{"formula": "Ta2Ir5RuGe4", "sg": "I4/mmm", "xc": "r²SCAN", "DOS within ~0.4 eV of E_F [states/eV per atom]": 0.400}
{"formula": "TiNbSi4", "sg": "C2/m", "xc": "MGGAC", "DOS within ~0.4 eV of E_F [states/eV per atom]": 0.375}
{"formula": "SrBi4O6Br2", "sg": "I4/mmm", "xc": "rVV10", "DOS within ~0.4 eV of E_F [states/eV per atom]": 0.202}
{"formula": "CoAuCuBi3", "sg": "P-3m1", "case": "at 1.5 GPa", "xc": "GGA-PBEsol", "DOS within ~0.4 eV of E_F [states/eV per atom]": 0.635}
{"formula": "PuSi2", "sg": "Cmmm", "xc": "MS1", "remark": "doubtful: the average over energy may be far from the value at the Fermi level itself, and can even change the other way", "DOS within ~0.4 eV of E_F [states/eV per atom]": 1.607}
{"formula": "Ir3Sn7", "sg": "Im-3m", "xc": "r²SCAN", "DOS within ~0.4 eV of E_F [states/eV per atom]": 0.242}
{"formula": "In2Sb2Al3As7", "sg": "R3m", "xc": "GGA-PBEsol", "DOS within ~0.4 eV of E_F [states/eV per atom]": 0.332}
{"formula": "WPt2Al4", "sg": "R-3m", "xc": "r²SCAN", "DOS within ~0.4 eV of E_F [states/eV per atom]": 0.577, "VRH shear modulus G [GPa]": 73.18, "VRH Young's modulus [GPa]": 192.5, "elastic modulus C11 [GPa]": 273.3, "elastic modulus C12 [GPa]": 128.2, "elastic modulus C13 [GPa]": 116.6}
{"formula": "TaRuCu3Pt", "sg": "Cc", "xc": "GGA-PBEsol", "DOS within ~0.4 eV of E_F [states/eV per atom]": 0.730, "total-energy difference E − E(ordered R3m) [meV atom⁻¹]": -9.133}
{"formula": "Y5Ge3", "sg": "P63/mcm", "xc": "WC", "DOS within ~0.4 eV of E_F [states/eV per atom]": 0.648}
{"formula": "C6H10Te6", "sg": "C2", "case": "under 6 GPa", "xc": "LDA", "DOS within ~0.4 eV of E_F [states/eV per atom]": 0.165}
{"formula": "UAs2", "sg": "Pnma", "case": "+2.4% biaxial strain in the (100) plane", "experimental value": "unstrained UAs2 (P4/nmm): ordered moment 1.61 μB (for U)", "xc": "GGA-PBEsol", "DOS within ~0.4 eV of E_F [states/eV per atom]": 1.934, "spin polarization near E_F [%]": 79.45, "largest on-site spin moment [μ_B]": 1.750, "elastic strain energy [meV atom⁻¹]": 8.088, "mean in-plane stress σ_∥ (positive = tensile) [GPa]": 2.463}
{"formula": "ScTi2Cr3", "sg": "P4/mmm", "case": "(001) plane strained biaxially by +1.2%", "xc": "GGA-PBEsol", "remark": "doubtful", "DOS within ~0.4 eV of E_F [states/eV per atom]": 1.269, "largest on-site spin moment [μ_B]": 2.499, "elastic strain energy [meV atom⁻¹]": 2.527, "mean in-plane stress σ_∥ (positive = tensile) [GPa]": 2.534}
{"formula": "HfTi3Se8", "sg": "C2/m", "case": "+1.5% biaxial strain in the (001) plane", "xc": "GGA-PBEsol", "remark": "doubtful: the average over energy may be far from the value at the Fermi level itself, and can even change the other way", "DOS within ~0.4 eV of E_F [states/eV per atom]": 0.296}
{"formula": "La2CoGa8", "sg": "P4/mmm", "case": "uniaxial strain ∥ [100]: +2%", "xc": "GGA-PBEsol", "DOS within ~0.4 eV of E_F [states/eV per atom]": 0.415, "elastic strain energy [meV atom⁻¹]": 3.460, "uniaxial normal stress (compression negative) [GPa]": 2.659}
{"formula": "Mn4CoCu7Al4", "sg": "P-43m", "xc": "GGA-PBEsol", "DOS within ~0.4 eV of E_F [states/eV per atom]": 0.460, "spin polarization near E_F [%]": -22.84, "largest on-site spin moment [μ_B]": 3.205}